Computed values

HfSnS4 (C2/m) | PBE+D3(BJ) | mean interlayer distance 5.794 angstrom
In-Al compound InAl5 (P2/m, monoclinic) | DFT-PBEsol | atomic volume 17.8 Å^3/atom
Ga-Al compound GaAl3 (C2/m, monoclinic), (0 1 0) surface, 5.8-Å-thick slab | DFT-PBE | mean nearest-neighbour distance 2.822 angstrom | vertical distance between the film's topmost and bottommost nuclei 4.640 angstrom | closest atom–atom distance 2.802 angstrom
Ta (1 1 0) (Im-3m, cubic), 16.3-Å-thick slab | DFT (LDA) (remark: doubtful: it includes the strain energy of another functional's geometry) | specific surface energy 2.68 J/m² [measured: Ta (Im-3m): mean surface energy = 2.5 J/m² (at the melting point)]
Sb4Se3S3 (Pmn21, orthorhombic), 2D sheet, thickness 1 layer | r2SCAN+D3(BJ) (remark: doubtful) | ionization potential 5.50 eV
Al4Sb3As (P-43m) | DFT-r2SCAN | theoretical Vickers hardness (Hv, empirical model) 5.269 GPa | isotropic aggregate VP 5.096 km/s | vt (polycrystal) 2.918 km/s | elastic-constant Debye temperature TD 318.8 K
rutile RuO2 (0 0 1), 6.2-Å-thick slab | RPBE (remark: doubtful: it includes the strain energy of another functional's geometry) | specific surface energy 1.39 J/m²
Ge4Si (I-4m2, tetragonal), silicon-site manganese, 1 out of 6 | DFT-r2SCAN | energy of substitution 1.39 eV
rock-salt TiC (Fm-3m) | DFT-PBEsol | length of lattice vector a 4.293 angstrom [measured: a = 4.31 Å (recommended value from several X-ray determinations)]
A15 Nb3Sb | DFT-PBE | ΔHf -0.29 eV per atom
MgZnSe2 (P63mc), (10-10) surface, 3.6 Å film | DFT-HSE06 | calculated electronic band gap 3.50 eV
TaP (tantalum phosphide) (I41md, tetragonal), (1 1 0) surface, 7.0-Å-thick slab | DFT-PBEsol | specific surface energy 2.63 J/m²
GaS (gallium sulfide) (P-6m2, hexagonal), 2D sheet, thickness 1 layer | revPBE | calculated electronic band gap 2.56 eV [measured: GaS (hexagonal layered, P63/mmc): optical gap = 3.02 eV (few layers, film, 2 layers, UV-visible absorption spectroscopy)]
Sn2BiSb3Te8 (Pm) | rev-vdW-DF2 | atomic volume 33.1 Å^3/atom
Al4Zr2C5 (aluminum zirconium carbide) (R-3m, rhombohedral), neutral vacancy on the aluminum sublattice (site 1 of 2), 44-atom supercell, referenced to the pure elements | MACE-MPA-0 (machine-learned potential) | E_form 4.16 eV
TiN (titanium nitride) (P63/mmc, hexagonal), neutral carbon interstitial defect, 36-atom supercell, N-rich conditions | DFT-PBE (remark: doubtful: it includes the strain energy of another functional's geometry) | E_form 5.85 eV